Calculated properties

According to HSE, Zn$_{3}$Se$_{2}$Te in Imm2, No. 44 ((001) in-plane biaxial strain of -1.5%) has a computed direct gap E$_{g}$,dir of 2.056 eV.
At the revM11 level, ZrS$_{3}$ in P2$_{1}$/m, No. 11 (+2% axial strain along [100] at fixed cross-section) shows a computed direct gap E$_{g}$,dir of 7.024 eV. Measurements on unstrained ZrS3 (ZrSe3 type, P21/m) find a smallest direct gap of 2.57 eV (single crystal, E perpendicular to b, optical absorption).
According to SCAN+rVV10, InAlWO6 in P-31c (under biaxial strain of +2% in the (0001) plane) has a computed direct gap E$_{g}$,dir of 3.093 eV.
At the r2SCAN+rVV10 level, zinc blende BeSe in F$\bar{4}$3m, No. 216 ((001) in-plane biaxial strain of -0.5%) shows a computed direct gap E$_{g}$,dir of 5.049 eV. In experiments on unstrained BeSe (zincblende, F-43m), the smallest direct gap is 5.5 eV (direct gap at zone centre).
According to rSCAN, Ag2CuAsS4 in I-4 has a computed direct gap E$_{g}$,dir of 0.586 eV.
According to AK13, ScIn2N3 in Cmc21 has a computed direct gap E$_{g}$,dir of 1.703 eV.
According to DFT-LDA, Mo$_{3}$SSe$_{4}$Te in Cm, No. 8 (-3.6% biaxial (100) strain at constant perpendicular cell length) has a computed direct gap E$_{g}$,dir of 1.116 eV.
According to HISS, ZnSiN2 in I-42d (+2% biaxial strain in the (110) plane, other dimensions held) has a computed direct gap E$_{g}$,dir of 5.508 eV, a strain energy of 13.68 meV/atom and an avg. in-plane stress (+ = tension) of 10.43 GPa.
At the GW (G0W0@HSE06) level, wurtzite BP in P63mc shows a computed direct gap E$_{g}$,dir of 3.986 eV. Experiment gives BP (F-43m) a smallest direct gap of 4.25 eV (film, photo- and electroreflectance).
According to r2SCAN+D4, Mg$_{2}$CdZn$_{3}$Te$_{6}$ in P3m1, No. 156 ((0001) in-plane biaxial strain of +2.4%) has a computed direct gap E$_{g}$,dir of 1.578 eV.
According to HSE12, ZrS$_{2}$ in C2/m, No. 12 has a computed direct gap E$_{g}$,dir of 2.223 eV.
At the HSE level, Cd$_{3}$ZnTe$_{3}$S in Pmm2, No. 25 (under uniaxial strain of -2% in the [001] direction) shows a computed direct gap E$_{g}$,dir of 1.339 eV, a strain energy of 1.086 meV/atom and a uniaxial tensile stress (negative in compression) of -0.547 GPa.
According to DD-RSH-CAM+SOC, Ga4Al4TeSe7 in P3m1 has a computed direct gap E$_{g}$,dir of 1.873 eV.
At the HSE level, CsKPbF$_{6}$ in P3m1, No. 156 ((0001) in-plane biaxial strain of -3%) shows a computed direct gap E$_{g}$,dir of 5.670 eV.
At the DFT-LDA level, Cs$_{2}$PbCl$_{2}$At$_{2}$ in I4/mmm, No. 139 (external pressure of 3 GPa) shows a computed direct gap E$_{g}$,dir of 1.625 eV.
According to HSE, CuAgGaBO$_{4}$ in I$\bar{4}$, No. 82 (remark: doubtful) has a computed direct gap E$_{g}$,dir of 1.569 eV.
At the HSEsol level, InS in R3m (-3.6% biaxial strain in the (0001) plane, other dimensions held) shows a computed direct gap E$_{g}$,dir of 2.126 eV. Experiment gives unstrained InS (Pnnm) a smallest direct gap of 2.44 eV (single crystal, 300 K, optical measurements).
At the HSE level, BaGa$_{2}$O$_{4}$ in I4$_{1}$/a, No. 88 shows a computed direct gap E$_{g}$,dir of 3.268 eV, an orientationally averaged effective hole mass (harmonic average) of 1.009 m_0, a Hill shear modulus of 25.08 GPa, a modulus of elasticity (Hill average) of 69.85 GPa, an elastic stiffness constant C$_{11}$ of 144.5 GPa and an elastic stiffness constant C$_{12}$ of 52.42 GPa.
At the DFT-LDA level, InGaAl2Sb4 in P-4m2 shows a computed direct gap E$_{g}$,dir of 0.293 eV.
According to DD-r2SCANH, MgF2 in Pa-3 (at 2 GPa) has a computed direct gap E$_{g}$,dir of 13.41 eV. As measured, MgF2 (P42/mnm) at ambient pressure has an optical gap of 11.8 eV (single crystal).
At the DD-r2SCANH level, In$_{2}$GaP$_{3}$ in I$\bar{4}$m2, No. 119 ((001) in-plane biaxial strain of -1.5%) shows a computed direct gap E$_{g}$,dir of 1.697 eV.
According to HSE, BeCd$_{2}$HgSe$_{4}$ in Pmm2, No. 25 has a computed direct gap E$_{g}$,dir of 1.358 eV.
At the GGA-PBEsol level, CuGa$_{3}$P$_{2}$Se$_{2}$ in P$\bar{4}$m2, No. 115 (in the CuAl$_{3}$P$_{2}$Se$_{2}$ lattice) shows a computed direct gap E$_{g}$,dir of 0.423 eV.
According to sX-LDA, Zn$_{2}$GaNO$_{2}$ in Cmc2$_{1}$, No. 36 has a computed direct gap E$_{g}$,dir of 2.502 eV.
At the LDA+SOC level, SnS2 in Fd-3m (-3.6% uniaxial strain along [001]) shows a computed direct gap E$_{g}$,dir of 0.962 eV. Measurements on unstrained SnS2 (CdI2 type (C6), P-3m1) find a smallest direct gap of 2.88 eV (direct transition, optical absorption).
At the PBE0-1/3 level, BiSb$_{3}$Te$_{6}$ in Pm, No. 6 shows a computed direct gap E$_{g}$,dir of 1.252 eV. In the lab, BiSb3Te6 (alloy, R-3m) shows a band gap of 0.17 eV (FTIR absorption edge).
According to HSE, Sc$_{2}$Te$_{3}$ in C2/c, No. 15 has a computed direct gap E$_{g}$,dir of 0.998 eV.
According to r2SCAN+D3(BJ), Ba3SiSe5 in I4/mcm has a computed direct gap E$_{g}$,dir of 2.042 eV. As measured, Ba3SiSe5 (orthorhombic, Pnma) has a band gap of 2.58 eV.
At the GW (G0W0@r2SCAN) level, Cd$_{2}$ZnSe$_{3}$ in Cmc2$_{1}$, No. 36 shows a computed direct gap E$_{g}$,dir of 1.762 eV. When Cd2ZnSe3 (alloy, P63mc) is measured, the band gap is 1.99 eV (295 K, photoluminescence).
According to r²SCAN, W$_{3}$MoSe$_{8}$ in P$\bar{6}$m2, No. 187 ((0001) in-plane biaxial strain of +2.4%) has a computed direct gap E$_{g}$,dir of 1.089 eV.
At the HSE level, AgAuAl$_{2}$O$_{4}$ in P$\bar{6}$m2, No. 187 (external pressure of 10 GPa) shows a computed direct gap E$_{g}$,dir of 2.547 eV.
According to r²SCAN, Cs$_{3}$HF$_{2}$ in P$\bar{3}$m1, No. 164 has a computed direct gap E$_{g}$,dir of 3.882 eV.